DFT results

- Mg2AgCd (space group Fm-3m, no. 225), at 4 GPa: revPBE+D3(BJ) N(E) within ~0.2 eV of EF 0.247 states/eV per atom, Fermi-surface average of vF 13.17 10⁵ m/s
- InBNSb (space group R3m, no. 160): PET-MAD-S 1.6 (machine-learned potential) lowest optical phonon frequency at Γ (imaginary shown as negative) 82.36 cm-1
- Fe5Co2Pt2Ni (space group P4/mmm, no. 123), +1% uniaxial strain parallel to [110]: SevenNet-l3i5 (machine-learned potential) (remark: doubtful: it relaxed to a cell whose proportions differ from the given one's by over 8%) volume per atom 12.4 Å³/atom
- PbSbAsO6 (space group P-31c), +2.4% biaxial strain in the (0001) plane, other dimensions held: DFT (PBEsol) average nearest-neighbor distance ⟨dNN⟩ 1.982 Å, shortest Sb nearest-neighbour distance 2.029 Å, distance from antimony to the furthest atom in its first coordination sphere 2.029 Å
- HgCuSTe (space group P3m1, no. 156): MACE-MPA-0 (machine-learned potential) lowest optical phonon frequency at Γ (imaginary shown as negative) 37.82 cm-1
- CdBe4STe4 (space group Imm2, no. 44): DFT (PBE) volume per atom 23.1 Å³/atom
- InVCGe (space group R3m): PET-OMat-S (machine-learned potential) ΔHf 0.68 eV per atom
- ordered InTe0.5Se0.5, isolated sheet, both in-plane lattice constants changed by -2%: HSE06@PBE theoretical energy band gap 1.69 eV
- TlTaO4 (space group Cmc2_1, no. 36): MACE-MPA-0 (machine-learned potential) (remark: without LO-TO splitting) maximum zone-center phonon frequency (no LO-TO splitting) 865 cm-1
- CaF2 (space group Fm-3m, no. 225): GW (G0W0@PBE) theoretical minimum direct band gap 11.30 eV; vs measured: smallest direct gap 12.1 eV (far-UV reflectance)
- ordered W0.5Mo0.5Se1.5Te0.5, isolated sheet, uniaxially strained by +0.75% along a shortest lattice vector: DFT (PBE) theoretical energy band gap 1.25 eV
- AgNi (space group P4/mmm, no. 123), +2.4% uniaxial strain parallel to [001]: CHGNet 0.3.0 (machine-learned potential) volume per atom 14.5 Å³/atom